{"formula": "Al2PtYZn", "sg": "I4mm", "xc": "r²SCAN", "300 K lattice-scattering resistivity in the basal plane [μΩ-cm]": 17.03, "phonon-induced electrical resistivity in the c direction at 300 K [μΩ-cm]": 22.07, "EPC constant λ": 0.483, "electronic mean free path at T = 300 K [nm]": 6.747}
{"formula": "BIr", "sg": "P4/nmm", "xc": "GGA-PBEsol", "300 K lattice-scattering resistivity in the basal plane [μΩ-cm]": 11.86, "phonon-induced electrical resistivity in the c direction at 300 K [μΩ-cm]": 29.71, "EPC constant λ": 0.340, "electronic mean free path at T = 300 K [nm]": 8.237}
{"formula": "YSc2InN", "sg": "P4/mmm", "xc": "r²SCAN", "300 K lattice-scattering resistivity in the basal plane [μΩ-cm]": 25.46, "phonon-induced electrical resistivity in the c direction at 300 K [μΩ-cm]": 25.53, "EPC constant λ": 0.195, "electronic mean free path at T = 300 K [nm]": 8.679}
{"formula": "NbPd3", "sg": "P63/mmc", "xc": "GGA-PBEsol", "300 K lattice-scattering resistivity in the basal plane [μΩ-cm]": 19.80, "phonon-induced electrical resistivity in the c direction at 300 K [μΩ-cm]": 40.54, "EPC constant λ": 0.367, "electronic mean free path at T = 300 K [nm]": 9.237}
{"formula": "ordered Mo0.125W0.875", "sg": "P4/mmm", "xc": "GGA-PBEsol", "300 K lattice-scattering resistivity in the basal plane [μΩ-cm]": 5.745, "phonon-induced electrical resistivity in the c direction at 300 K [μΩ-cm]": 5.761, "EPC constant λ": 0.300, "electronic mean free path at T = 300 K [nm]": 15.92}
{"formula": "Al2VZr", "sg": "P4/mmm", "case": "at the lattice parameters of TiVAl2", "xc": "GGA-PBEsol", "remark": "doubtful", "300 K lattice-scattering resistivity in the basal plane [μΩ-cm]": 18.93}
{"formula": "Ge2Mo3SiV3", "sg": "P-62m", "xc": "r²SCAN", "300 K lattice-scattering resistivity in the basal plane [μΩ-cm]": 167.4, "phonon-induced electrical resistivity in the c direction at 300 K [μΩ-cm]": 77.50, "EPC constant λ": 0.540, "electronic mean free path at T = 300 K [nm]": 2.329}
{"formula": "MgPt2SrZr", "sg": "I-4m2", "xc": "r²SCAN", "300 K lattice-scattering resistivity in the basal plane [μΩ-cm]": 46.00, "phonon-induced electrical resistivity in the c direction at 300 K [μΩ-cm]": 54.62, "EPC constant λ": 0.413, "electronic mean free path at T = 300 K [nm]": 4.247}
{"formula": "Cu2NiSc3", "sg": "P4/mmm", "case": "at the lattice parameters of Sc3NiZn2", "xc": "r²SCAN", "300 K lattice-scattering resistivity in the basal plane [μΩ-cm]": 21.98, "phonon-induced electrical resistivity in the c direction at 300 K [μΩ-cm]": 34.15, "EPC constant λ": 0.486, "electronic mean free path at T = 300 K [nm]": 3.965}
{"formula": "Ba2P", "sg": "I41/amd", "xc": "GGA-PBEsol", "remark": "doubtful", "300 K lattice-scattering resistivity in the basal plane [μΩ-cm]": 60.94, "phonon-induced electrical resistivity in the c direction at 300 K [μΩ-cm]": 82.49, "EPC constant λ": 0.252, "electronic mean free path at T = 300 K [nm]": 6.026}
{"formula": "Ba2CuNi", "sg": "R3m", "case": "at the lattice parameters of Ba2PtCu", "xc": "GGA-PBEsol", "300 K lattice-scattering resistivity in the basal plane [μΩ-cm]": 42.91, "phonon-induced electrical resistivity in the c direction at 300 K [μΩ-cm]": 43.57, "EPC constant λ": 0.349, "electronic mean free path at T = 300 K [nm]": 4.899}
{"formula": "ZrPdGa", "sg": "P-6m2", "case": "on the lattice of NbPdGa", "xc": "r²SCAN", "300 K lattice-scattering resistivity in the basal plane [μΩ-cm]": 51.16, "phonon-induced electrical resistivity in the c direction at 300 K [μΩ-cm]": 12.69, "EPC constant λ": 0.579, "electronic mean free path at T = 300 K [nm]": 4.587}
{"formula": "Heusler Pd2ScSn", "sg": "Fm-3m", "case": "uniaxial [001] strain of +3%, laterally clamped", "experiment": "unstrained Pd2ScSn (Fm-3m): electron–phonon coupling constant 0.52 (polycrystal, by McMillan's formula, inverted McMillan formula from Tc and the Debye temperature); unstrained Pd2ScSn (Fm-3m): resistivity 86.38 μΩ cm (polycrystal, 300 K, ac van der Pauw four-probe)", "xc": "GGA-PBEsol", "300 K lattice-scattering resistivity in the basal plane [μΩ-cm]": 63.81, "phonon-induced electrical resistivity in the c direction at 300 K [μΩ-cm]": 59.53, "EPC constant λ": 0.916, "electronic mean free path at T = 300 K [nm]": 2.897}
{"formula": "Ag2CuSnS4", "sg": "I-4", "xc": "r²SCAN", "300 K lattice-scattering resistivity in the basal plane [μΩ-cm]": 57.41, "phonon-induced electrical resistivity in the c direction at 300 K [μΩ-cm]": 60.35, "EPC constant λ": 0.300, "electronic mean free path at T = 300 K [nm]": 5.061}
{"formula": "AlNb3W2", "sg": "P4/mmm", "case": "at the lattice parameters of V3W2Al", "xc": "GGA-PBEsol", "300 K lattice-scattering resistivity in the basal plane [μΩ-cm]": 17.12, "phonon-induced electrical resistivity in the c direction at 300 K [μΩ-cm]": 18.17, "EPC constant λ": 0.407, "electronic mean free path at T = 300 K [nm]": 7.131}
{"formula": "Al5CuTa2", "sg": "P4/mmm", "case": "at the lattice parameters of Mo2CuAl5", "xc": "r²SCAN", "300 K lattice-scattering resistivity in the basal plane [μΩ-cm]": 71.67, "phonon-induced electrical resistivity in the c direction at 300 K [μΩ-cm]": 43.97, "EPC constant λ": 0.483, "electronic mean free path at T = 300 K [nm]": 3.146}
{"formula": "Cu2Ni3W", "sg": "P4/mmm", "case": "at the lattice parameters of WNi3Zn2", "xc": "GGA-PBEsol", "300 K lattice-scattering resistivity in the basal plane [μΩ-cm]": 14.62, "phonon-induced electrical resistivity in the c direction at 300 K [μΩ-cm]": 15.28, "EPC constant λ": 0.291, "electronic mean free path at T = 300 K [nm]": 7.386}
{"formula": "HfTi2B6", "sg": "P6/mmm", "case": "on the lattice of HfZr2B6", "xc": "GGA-PBEsol", "300 K lattice-scattering resistivity in the basal plane [μΩ-cm]": 8.899, "phonon-induced electrical resistivity in the c direction at 300 K [μΩ-cm]": 10.89, "EPC constant λ": 0.129, "electronic mean free path at T = 300 K [nm]": 27.00}
{"formula": "BLaNPt", "sg": "P4/nmm", "xc": "GGA-PBEsol", "remark": "doubtful", "300 K lattice-scattering resistivity in the basal plane [μΩ-cm]": 27.75, "EPC constant λ": 0.550, "electronic mean free path at T = 300 K [nm]": 6.315}
{"formula": "La3S2Te", "sg": "P-3m1", "xc": "r²SCAN", "300 K lattice-scattering resistivity in the basal plane [μΩ-cm]": 44.87, "phonon-induced electrical resistivity in the c direction at 300 K [μΩ-cm]": 44.65, "EPC constant λ": 0.468, "electronic mean free path at T = 300 K [nm]": 4.701}
{"formula": "CuHf2Zr", "sg": "P4/mmm", "xc": "r²SCAN", "300 K lattice-scattering resistivity in the basal plane [μΩ-cm]": 38.50, "phonon-induced electrical resistivity in the c direction at 300 K [μΩ-cm]": 95.93, "EPC constant λ": 0.370, "electronic mean free path at T = 300 K [nm]": 4.265}
{"formula": "NTi2Zn MAX phase", "xc": "r²SCAN", "300 K lattice-scattering resistivity in the basal plane [μΩ-cm]": 28.79, "phonon-induced electrical resistivity in the c direction at 300 K [μΩ-cm]": 63.85, "EPC constant λ": 0.466, "electronic mean free path at T = 300 K [nm]": 5.249}
{"formula": "Y3Sc3CuSi2", "sg": "P-62m", "xc": "GGA-PBEsol", "remark": "doubtful", "300 K lattice-scattering resistivity in the basal plane [μΩ-cm]": 216.1, "phonon-induced electrical resistivity in the c direction at 300 K [μΩ-cm]": 217.6, "EPC constant λ": 0.626, "electronic mean free path at T = 300 K [nm]": 1.133}
{"formula": "HfIrRh2", "sg": "P4/mmm", "xc": "r²SCAN", "300 K lattice-scattering resistivity in the basal plane [μΩ-cm]": 10.73, "phonon-induced electrical resistivity in the c direction at 300 K [μΩ-cm]": 9.093, "EPC constant λ": 0.351, "electronic mean free path at T = 300 K [nm]": 9.214}
{"formula": "AlGa3La", "sg": "I4mm", "xc": "r²SCAN", "300 K lattice-scattering resistivity in the basal plane [μΩ-cm]": 20.43, "phonon-induced electrical resistivity in the c direction at 300 K [μΩ-cm]": 77.23, "EPC constant λ": 0.557, "electronic mean free path at T = 300 K [nm]": 6.670}
{"formula": "C3Nb2Ta4", "sg": "P3m1", "xc": "r²SCAN", "300 K lattice-scattering resistivity in the basal plane [μΩ-cm]": 18.43, "phonon-induced electrical resistivity in the c direction at 300 K [μΩ-cm]": 15.71, "EPC constant λ": 0.203, "electronic mean free path at T = 300 K [nm]": 15.61}
{"formula": "AlN2Ti3", "sg": "P63/mmc", "case": "at the lattice parameters of Ti3GaN2", "xc": "r²SCAN", "300 K lattice-scattering resistivity in the basal plane [μΩ-cm]": 50.16, "phonon-induced electrical resistivity in the c direction at 300 K [μΩ-cm]": 65.83, "EPC constant λ": 0.474, "electronic mean free path at T = 300 K [nm]": 3.877}
{"formula": "SSc", "sg": "P-6m2", "experiment": "SSc (Fm-3m): resistivity 20 μΩ cm (300 K); SSc (rocksalt, Fm-3m): electron–phonon coupling constant 0.61 (ceramic, by McMillan's formula, specific heat with McMillan formula)", "xc": "r²SCAN", "remark": "doubtful", "300 K lattice-scattering resistivity in the basal plane [μΩ-cm]": 75.01, "phonon-induced electrical resistivity in the c direction at 300 K [μΩ-cm]": 105.5, "EPC constant λ": 1.017, "electronic mean free path at T = 300 K [nm]": 1.448}
{"formula": "YZrTe", "sg": "P4/nmm", "case": "on the lattice of ScZrTe", "xc": "r²SCAN", "300 K lattice-scattering resistivity in the basal plane [μΩ-cm]": 16.07, "phonon-induced electrical resistivity in the c direction at 300 K [μΩ-cm]": 55.06, "EPC constant λ": 0.368, "electronic mean free path at T = 300 K [nm]": 9.419}
{"formula": "GaAlNAs", "sg": "P3m1", "case": "at 6 GPa", "xc": "GGA-PBEsol", "300 K lattice-scattering resistivity in the basal plane [μΩ-cm]": 34.29, "phonon-induced electrical resistivity in the c direction at 300 K [μΩ-cm]": 45.00, "EPC constant λ": 0.305, "electronic mean free path at T = 300 K [nm]": 14.15}
{"formula": "CaPPd2Si", "sg": "I4mm", "case": "at the lattice parameters of CaPd2PAs", "xc": "r²SCAN", "300 K lattice-scattering resistivity in the basal plane [μΩ-cm]": 45.68, "phonon-induced electrical resistivity in the c direction at 300 K [μΩ-cm]": 19.22, "EPC constant λ": 0.525, "electronic mean free path at T = 300 K [nm]": 5.853}
{"formula": "BaMgPd2Zn", "sg": "I-4m2", "xc": "r²SCAN", "300 K lattice-scattering resistivity in the basal plane [μΩ-cm]": 11.48, "phonon-induced electrical resistivity in the c direction at 300 K [μΩ-cm]": 27.02, "EPC constant λ": 0.204, "electronic mean free path at T = 300 K [nm]": 16.25}